First-principles data

formula, space group, case, experiment, theory, average volume per atom [Å^3/atom]
HfMoS8Sn2, C2/m, biaxially strained by +1.5% in the (010) plane, -, r2SCAN+SOC, 23.6
Al4As3In3P4, R3m, pressurized to 1 GPa, -, r2SCAN, 23.4
BeS2Zn, I-42d, -, -, mBEEF, 17.0
Cu3Au-type Pt3Ti, -, pressurized to 8 GPa, Pt3Ti (Pm-3m) at ambient pressure: volume 14.80 Å³/atom (diffraction), MS-PBEl, 14.4
TaW3Se7Te, P3m1, -, -, HSE06+D3(BJ), 19.8
Ir2Mn, Cmmm, +1.2% uniaxial deformation along [010], -, BEEF-vdW, 14.1
Al7AsInN5P2, Pm, -, -, LDA, 14.1
Nb3WO8, Pm-3m, +2.4% uniaxial strain along [111], -, vdW-DF-cx, 10.3
Ru5Ta, P-62m, -, -, r2SCAN, 14.2
BaMg2PAs, P3m1, -, -, PBEsol, 25.4
N2STi2, I4/mmm, -, -, HSE06, 16.4
TiMo2Ni9, Fmmm, -, -, HSEsol, 11.1